First-principles data

When a neutral native Al interstitial (Alᵢ) in In₂GaAlN₄ [P2₁] (32-atom cell, chemical potentials of the pure elements) is calculated with r²SCAN, the formation energy E_f is 4.8 eV.

We ran PBE on the HfTi₂N₃ (101̄0) surface [P3̄m1] (8.0 Å thick film) and found that its average DOS within approximately ±0.2 eV of the Fermi level is 0.515 states/eV per atom.

We ran PET-OMat-S (machine-learned potential) on a neutral As-on-Sb antisite (site 2 of 4) in GaAl7As4Sb4 [P1] (32-atom cell, from the pure elements) and found that its formation energy E_f is -0.6 eV.

We ran HSE06@PBE on the (110) surface of stishovite (SiO2) [P42/mnm] (12.0 Å film) and found that its theoretical bandgap energy is 5.9 eV. Experiment gives bulk SiO2 (P42/mnm) an optical gap of 8.75 eV (single crystal, 290 K, optical absorption threshold).

We ran r²SCAN on HfCoNiSi₂ [C2/m] and found that its average DOS within approximately ±0.4 eV of the Fermi level is 0.601 states/eV per atom.

When Bi on the Te site (Bi_Te) in altaite (PbTe) (1-in-16 replacement) is calculated with SevenNet-l3i5 (machine-learned potential), the substitution energy is 1.0 eV.

We ran PBEsol on C on the N site (C_N) in ZrN [P3̄m1] (1-in-18 replacement) and found that its cell length a is 3.177 Å, its lattice parameter c is 5.638 Å, its ⟨d⟩ from the doped site to its 6 NNs is 2.308 Å and its change in average atomic volume is 0.519 %.

When the β-tin Si (001) surface [I4₁/amd] (12.4 Å thick film) is calculated with RPBE, the surface energy γ is 0.8 J/m². Measurements on Si (Fd-3m) find a surface energy of 1.23 J/m² ({111} implied).